Simulation summary

[DSH] BaPdBi2O6 (R3, rhombohedral): theoretical smallest direct gap = 2.976 eV
[r2SCAN] AuIn2 (P4/mmm, tetragonal) (remark: doubtful): phonon-induced electrical resistivity parallel to the basal plane at room temperature = 19.49 μΩ-cm [measured: AuIn2 (Fm-3m): resistivity = 6.3 μΩ cm (273 K)]
[r2SCAN] Cu2InGaSe2S2 (Fmm2, orthorhombic), -1.5% uniaxial strain along [010]: theoretical smallest direct gap = 0.412 eV [measured: Cu2InGaSe2S2 (alloy, I-42d): band gap = 1.56 eV (nanostructure, 295 K, optical absorption)]
[LDA] cubic perovskite SrFeO3 (Pm-3m): total magnetic moment per atom = 0.67 μ_B/atom [measured: saturation moment per atom = 0.7 μB (in a saturating field, 4 K, pulsed-field magnetization along [111])]
[r2SCAN] NbWC (P3m1, trigonal): (ρλ)_ab = 11.30 10⁻¹⁶ Ω m², ρλ along the c-axis = 9.610 10⁻¹⁶ Ω m²
[r2SCAN+D3(BJ)] MgGa2 (Fd-3m, cubic): DOS within ~0.2 eV of EF = 0.324 states/eV per atom
[r2SCAN] MgIr3 (Imm2, orthorhombic), -1.5% biaxial strain in the (001) plane: DOS within ~0.2 eV of EF = 0.433 states/eV per atom, average vF = 6.002 10⁵ m/s, elastic strain energy = 10.56 meV per atom, mean in-plane stress σ∥ (positive = tensile) = -8.120 GPa
[PBEsol] TaTiSb (P4/nmm, tetragonal): DOS within ~0.2 eV of EF = 0.743 states/eV per atom, orientationally averaged unscreened plasma frequency = 4.167 eV, in-plane Drude plasma frequency = 4.713 eV, c-axis Drude plasma frequency = 2.766 eV, orientationally averaged ρλ figure of merit = 12.13 10⁻¹⁶ Ω m², (ρλ)_ab = 9.542 10⁻¹⁶ Ω m²